Simulation summary

Within GGA-PBEsol, a (10-11)-oriented rhombohedral Co₄Pd surface in #166 (4.4 Å film) is found to have a calculated VBM–CBM gap of 0.00 eV.

Within HSE, a (11-20)-oriented eta-Ti₃N₂ surface in #166 (6.0 Å film) is found to have a calculated VBM–CBM gap of 0.00 eV.

hexagonal CmCl₃ in #176 was studied in r2SCAN+SOC, where its calculated VBM–CBM gap equals 3.45 eV.

Within HSE06+D3, a 2D sheet of monoclinic AsSBr in #11 (3 layers) is found to have a calculated VBM–CBM gap of 2.03 eV. Measurements on bulk AsSBr (phase not stated) find a band gap of 2.5 eV (thermal gap from conductivity, conductivity versus temperature).

orthorhombic Zn₂GaNO₂ in #36 was studied in M06, where its calculated VBM–CBM gap equals 3.21 eV.

a (001)-oriented orthorhombic BaCu₂S₂ surface in #62 (20.4 Å film) was studied in r2SCAN+D4, where its calculated VBM–CBM gap equals 1.17 eV. Experiment gives bulk BaCu2S2 (α, Pnma) a band gap of 2.3 eV.

Within HSE, Ta4Nb4Co in I4/mmm is found to have a calculated VBM–CBM gap of 0.00 eV.

The (110) surface of Ta2Mo3 in P4/mmm (6.7 Å film) was studied in HSE, where its calculated VBM–CBM gap equals 0.00 eV.

monoclinic Nb₄Au in #12 was studied in HSEsol, where its calculated VBM–CBM gap equals 0.00 eV.

a (100)-oriented tetragonal ScRuNiSi₂ surface in #119 (11.5 Å film) was studied in HSE12s, where its calculated VBM–CBM gap equals 0.00 eV.

Within optB88-vdW, a (10-10)-oriented trigonal Pb₂CdTe₃ surface in #164 (11.6 Å film) is found to have a calculated VBM–CBM gap of 0.59 eV.

Within HSE, a (110)-oriented tetragonal YSc₂Pd₃ surface in #123 (9.4 Å film) is found to have a calculated VBM–CBM gap of 0.00 eV.

monoclinic Mo₃WS₄Se₄ in #6 was studied in HSE06+D3, where its calculated VBM–CBM gap equals 1.49 eV.

SrPdP in Amm2 was studied in HISS, where its calculated VBM–CBM gap equals 0.00 eV.

Within PBEsol+DMFT, a (001)-oriented orthorhombic LaFeSi₂ surface in #63 (4.0 Å film) is found to have a calculated VBM–CBM gap of 0.00 eV.

monoclinic Li₂TeS₃ in #14 was studied in HSE (remark: doubtful: the result may owe much to the strain of another method's geometry), where its calculated VBM–CBM gap equals 1.39 eV. In experiments on Li2TeS3 (P21/c), the optical gap is 1.95 eV (at an unstated temperature, from the optical absorption spectrum).

A 2D sheet of tetragonal AcSbOSe₂ in #129 (1 layer) was studied in HISS, where its calculated VBM–CBM gap equals 0.48 eV.

a (110)-oriented cubic VMnCoSi surface in #216 (7.9 Å film) was studied in optPBE-vdW, where its calculated VBM–CBM gap equals 0.00 eV.

Within HSE, a (100) slab of Mg₃Hf₂TiN₆ (about 13 Å thick (on the ordered crystal's own axes), with Ca for the outermost Mg) is found to have a calculated VBM–CBM gap of 1.81 eV.

Within HSE, monoclinic ZrTi₃Nb₃ in #11 is found to have a calculated VBM–CBM gap of 0.00 eV.

a (100)-oriented tetragonal Ba₂Mn₃As₂O₂ surface in #139 (3.9 Å film) was studied in HSE (remark: not the ground state), where its calculated VBM–CBM gap equals 0.00 eV.

Within HISS, the (100) surface of LaCoGeN in P4/nmm (7.6 Å film) is found to have a calculated VBM–CBM gap of 0.00 eV.

A sheet of Sr2ZnO2I2 in I4/mmm (3 layers) was studied in HISS+SOC, where its calculated VBM–CBM gap equals 3.85 eV.

A (110) slab of YAu₂In (about 7 Å thick, with Cu for the outermost Au) was studied in GGA-PBEsol, where its calculated VBM–CBM gap equals 0.00 eV.